formula, space group, case, functional, remark, result, observed
Pb₃Sc₂O₅F₂, I4/mmm, -, SevenNet-l3i5 (machine-learned potential), -, bulk modulus 74 GPa, -
ordered K₀.₅Na₀.₅LiSe, P4mm, -, PBE0@PBE, -, calculated Eg^dir 3.725 eV, -
Ga₂NP, P6̄m2, -, optB88-vdW, doubtful: it includes the strain energy of another functional's geometry, heat of formation 0.3 eV/atom, -
PtSeTe, P3m1, P3m1 order with 100% unlike pairs, r2SCAN+rVV10, doubtful: it includes the strain energy of another functional's geometry, energy per atom referenced to the P3̄m1-ordered phase with 50% unlike pairs -14.95 meV per atom, -
AlZrCN, P4/mmm, -, PBEsol, -, volume per atom 11 Å3/atom, -
Cr₃Fe₉O₁₆, Pmm2, -, PBE+U, -, volume per atom 11 Å3/atom, -
cubic indium phosphide, F4̄3m, -, r²SCAN, -, Hill-averaged Poisson ratio 0.279; empirically estimated Vickers hardness 5.262 GPa; longitudinal wave speed cL in a polycrystal 4.918 km/s; transverse sound velocity vt of the polycrystalline aggregate 2.722 km/s; Debye temperature ΘD from the average sound velocity 305.8 K, "Poisson's ratio 0.292 (isotropic average of measured elastic constants), Vickers hardness 4.27 GPa (sphalerite, square pyramid, H50 load), longitudinal speed of sound 5.13 km/s (zincblende, 300 K), transverse speed of sound 3.1 km/s, Debye temperature 420 K"
TaNbN2, C2, -, PBE, -, volume per atom 11 Å3/atom, -
Al₄N₂AsSb, P4̄2m, -, PET-OMAD-S (machine-learned potential), -, lowest ω_opt(Γ) (< 0 if imaginary) 108.4 1/cm, -
Fe3PtNi4, R-3m, +2.25% biaxial strain in the (0001) plane, AM05, -, total magnetic moment per atom 1.3 Bohr magnetons per atom, -
TiMoCu₆, Pmm2, -, PET-OMAD-S (machine-learned potential), -, bulk modulus 163 GPa, -
La₂GaAl₂As, Imm2, (001) plane strained biaxially by +1.6%, PBEsol, -, volume per atom 24 Å3/atom, -